DFT results

ordered Cd0.5Zn0.5S0.5Se0.5 (P3m1, no. 156) by WC -> volume 23.5 Å3/atom
half-Heusler TiPtGe (F-43m, no. 216), (111) in-plane biaxial strain of +0.5% by GGA-PBE -> volume 18.1 Å3/atom
ordered Mg0.5Zn0.5Cl2 (C2/m, no. 12), (100) in-plane biaxial strain of -1.6% by MACE-MPA-0+D3(BJ) (machine-learned potential) -> volume 21.1 Å3/atom
CaGa5 (F-43m, no. 216), under 0.5 GPa pressure by WC -> volume 19.6 Å3/atom
Cu2TlS2 (I4/mmm, no. 139) by GGA-PBE -> volume 19.8 Å3/atom [expt.: volume 19.09 Å³/atom (diffraction)]
TiMoSi2 (Pmm2, no. 25) by SevenNet-l3i5 (machine-learned potential) (remark: doubtful: it relaxed to a cell whose proportions differ from the given one's by over 8%) -> volume 14.7 Å3/atom
MgCoO2 (Pmmm, no. 47), (100) in-plane biaxial strain of +2% by LDA -> volume 9.0 Å3/atom
Ti5C2N3 (R-3m, no. 166), (0001) in-plane biaxial strain of -1% by MACE-MPA-0 (machine-learned potential) -> volume 9.6 Å3/atom